Simulation summary

## tetragonal Al₂NpPd₅ in No. 139
HSE06 results
remark: not the ground state
magnetic moment per atom: 0.41 Bohr magnetons per atom

## CH5NO2 in Pc, at 1 GPa
rVV10 results
atomic volume: 8.3 Å³ per atom

## tetragonal Cl₄Cs₂Mn in No. 139
HISS results
remark: not the ground state
conduction-band effective mass: 0.41 m_e

## monoclinic FeMn₂S₄ in No. 12
r2SCAN results
remark: doubtful: the cell isn't fully relaxed
magnetic moment per atom: 1.53 Bohr magnetons per atom

## monoclinic CdMg₄S₆Zn in No. 10, under 8 GPa
TASK results
directionally averaged hole effective mass (harmonic mean): 0.749 m_e

## tetragonal Br₂HK in No. 140
optB88-vdW results
conduction-band effective mass: 0.35 m_e

## rhombohedral BiCaO₃ in No. 148
SevenNet-l3i5+D3(BJ) (machine-learned potential) results
atomic volume: 15.1 Å³ per atom

## rhombohedral GaMg₂N in No. 166
LDA results
formation enthalpy: -0.68 eV per atom

## cubic CuPt₇ in No. 225, under 10 GPa
rMS-RPBEl results
atomic volume: 14.1 Å³ per atom
expt.: CuPt7 (Fm-3m) at ambient pressure: volume 14.77 Å³/atom (diffraction)

## monoclinic As₆BIn₅ in No. 6
PBEsol results
lowest Γ-point phonon frequency excluding acoustic modes (imaginary reported as negative): 31.26 cm⁻¹
R at 589 nm: 39.66 %
n(589 nm): 3.920
optical extinction coefficient at a wavelength of 589 nm: 1.335
n(193 nm): 1.024
optical extinction coefficient at a wavelength of 193 nm: 2.391

## rhombohedral double perovskite Ba₂BiO₆Sb, +1% equibiaxial strain in (0001)
PET-MAD-S 1.6 (machine-learned potential) results
E_strain: 2.150 meV per atom
average in-plane normal stress (+ tensile, − compressive): 2.183 GPa

## rhombohedral MoN₄NbTi₂ in No. 160
PBEsol results
density of states N(E) averaged over approximately E_F ± 0.2 eV: 0.466 states/eV per atom

## rhombohedral Co₆Hf₇ in No. 166
MACE-MPA-0 (machine-learned potential) results
bulk modulus K: 153 GPa

## Fe2MnPt in Fm-3m
HSE06 results
density of states N(E) averaged over approximately E_F ± 0.2 eV: 0.502 states/eV per atom
spin polarization near E_F: -53.44 %
maximum local spin moment: 4.054 μB

## trigonal Ge₃SSe₃Te₂ in No. 156
r²SCAN+D3(BJ) results
density of states N(E) averaged over approximately E_F ± 0.2 eV: 0.418 states/eV per atom

## Mg8SeTe7 in Fmm2, -1.5% biaxial strain in the (100) plane
r2SCAN results
directionally averaged hole effective mass (harmonic mean): 0.508 m_e
E_strain: 2.989 meV per atom
average in-plane normal stress (+ tensile, − compressive): -0.967 GPa

## monoclinic CoGe₄Pd₂ in No. 12
r2SCAN results
average distance from the Pd site to its 9 nearest neighbors: 2.686 Å

## tetragonal HfPd₉Si₂ in No. 123
HISS results
density of states N(E) averaged over approximately E_F ± 0.4 eV: 0.183 states/eV per atom

## trigonal S₂Se₂Te₂Zr₃ in No. 156, P3m1 ordering, 26% unlike pairs
PET-OMat-S (machine-learned potential) results
remark: doubtful: it includes the strain energy of another functional's geometry
energy measured from that of the P3m1 ordering with an unlike-pair fraction of 16%: -16.51 meV per atom

## TaMoAsP in Imm2, -0.75% uniaxial strain along [100]
PBEsol+DMFT results
calculated VBM–CBM gap: 0.00 eV

## monoclinic CuI₂ in No. 12
LDA results
formation enthalpy: -0.45 eV per atom

## rhombohedral Ge₅Se₆ in No. 166
LDA results
remark: doubtful: it includes the strain energy of another functional's geometry
formation enthalpy: -0.26 eV per atom

## monoclinic AgGaOS in No. 14
GAM results
conduction-band effective mass: 0.30 m_e

## TaMnGa in I4mm
r2SCAN results
density of states N(E) averaged over approximately E_F ± 0.2 eV: 0.693 states/eV per atom
avg. Fermi velocity v_F: 2.911 10⁵ m/s
spin polarization near E_F: -22.24 %
maximum local spin moment: 2.672 μB

## Ti2CN in P-3m1
PBEsol results
density of states N(E) averaged over approximately E_F ± 0.4 eV: 0.334 states/eV per atom

## TiTaCo3Ir in R3m
r2SCAN results
remark: doubtful
atomic volume: 13.5 Å³ per atom

## hexagonal BiHfPd in No. 189
PBEsol results
formation enthalpy: -0.23 eV per atom

## triclinic C₁₆H₄F₆P₂Te₂ in No. 2
r²SCAN+D3(BJ) results
crystallographic density D_x: 2.598 g/cm3
⟨d_NN⟩: 1.362 Å
lattice parameter a: 4.062 Å
unit cell dimension b: 6.221 Å
unit-cell parameter c: 16.17 Å
average distance from the Te site to its 2 nearest neighbors: 2.073 Å

## NbPt2 in Immm
SevenNet-0 (machine-learned potential) results
formation enthalpy: -0.69 eV per atom

## V3Co2Pt in P4/mmm
PBEsol results
remark: doubtful
modulus of rigidity (Hill average): 105.5 GPa
modulus of elasticity (Hill average): 278.4 GPa
elastic constant C33: 395.5 GPa
Poisson's ratio (Hill): 0.319
speed of sound (longitudinal, polycrystalline): 6.119 km/s
S-wave velocity of the polycrystalline material: 3.154 km/s

## LiNbO3-type O₃TiZn, applied [0001]–[11̄00] shear of +2.25%
MACE-MPA-0 (machine-learned potential) results
E_strain: 0.899 meV per atom
shear stress component: 1.185 GPa

## CsRbLi2GeO4 in P-1
r2SCAN results
calculated lowest direct bandgap: 4.554 eV